EAM (force field) gives CuTi3 (space group Pm-3m) (remark: without LO-TO splitting) a top optical phonon of 299 cm-1.
r2SCAN predicts that BaZrN2 (space group R-3m) (remark: without LO-TO splitting) has a top optical phonon of 579 cm-1.
PBEsol predicts that V2Ir (space group I4/mmm) (remark: without LO-TO splitting) has a top optical phonon of 358 cm-1.
PET-MAD-S 1.6+D3(BJ) (machine-learned potential) predicts that Pd2KCs3H4 (space group Amm2) (remark: without LO-TO splitting) has a top optical phonon of 1646 cm-1.
PET-OMat-S (machine-learned potential) predicts that PbCu2RhSc4 (space group R-3m) (remark: without LO-TO splitting) has a top optical phonon of 227 cm-1.
SevenNet-0 (machine-learned potential) gives GeSi6C6Sn (space group R3m) (remark: without LO-TO splitting) a top optical phonon of 841 cm-1.
LDA predicts that CdHfPd2 (space group Fm-3m) (remark: without LO-TO splitting) has a top optical phonon of 168 cm-1.
PBEsol gives Cd2MgSbBi (space group Cmc21) (remark: without LO-TO splitting) a top optical phonon of 183 cm-1.
MACE-MPA-0 (machine-learned potential) predicts that MoZn2O4 (space group C2/c) (remark: without LO-TO splitting) has a top optical phonon of 814 cm-1.
LDA predicts that Pt4Co4Ge (space group I4/mmm) (remark: without LO-TO splitting) has a top optical phonon of 255 cm-1.
PBEsol predicts that GaLaH4F2 (space group I4/mmm) (remark: without LO-TO splitting) has a top optical phonon of 1837 cm-1.
PBEsol predicts that Ni3SrO4 (space group Cmmm) (remark: without LO-TO splitting) has a top optical phonon of 603 cm-1.
PET-MAD-S 1.6 (machine-learned potential) predicts that MgGeS2 (space group P4/mmm) (remark: without LO-TO splitting) has a top optical phonon of 214 cm-1.
PBEsol gives ordered In0.5Al0.5Sb (space group R3m) (-1% biaxial strain in the (0001) plane) (remark: without LO-TO splitting) a top optical phonon of 310 cm-1.
PET-OMAD-S (machine-learned potential) predicts that Cd2PbSeTe2 (space group P3m1) (remark: without LO-TO splitting) has a top optical phonon of 179 cm-1.
SevenNet-l3i5 (machine-learned potential) predicts that SnNiPt3Co3 (space group Amm2) (remark: without LO-TO splitting) has a top optical phonon of 233 cm-1.
r2SCAN gives Au2Pb (space group Fd-3m) (-1% biaxial strain in the (001) plane) (remark: without LO-TO splitting) a top optical phonon of 178 cm-1.
r2SCAN+D3(BJ) gives cinnabar-type mercury selenide (space group P3221) (remark: without LO-TO splitting) a top optical phonon of 222 cm-1. Measurements on HgSe (F-43m) find a highest zone-centre phonon of 133 cm⁻¹ (90 K, Raman scattering).
PET-OMat-S (machine-learned potential) gives Mn5W4 (space group P-3m1) (remark: without LO-TO splitting) a top optical phonon of 237 cm-1.
PET-MAD-S 1.6 (machine-learned potential) predicts that W5Ti4Ta (space group P4/mmm) (remark: without LO-TO splitting) has a top optical phonon of 277 cm-1.
r2SCAN+D3(BJ) gives C10H4Br2N4S4 (space group P21/c) (at 4 GPa) (remark: without LO-TO splitting) a top optical phonon of 3277 cm-1.
MACE-MPA-0 (machine-learned potential) predicts that Hf3SiO (space group Cmcm) (remark: without LO-TO splitting) has a top optical phonon of 362 cm-1.
PET-OMat-S (machine-learned potential) gives Pb4PdCa (space group Cmcm) (remark: without LO-TO splitting) a top optical phonon of 132 cm-1.
PBEsol gives SrH2F4 (space group Fddd) (remark: without LO-TO splitting) a top optical phonon of 1716 cm-1.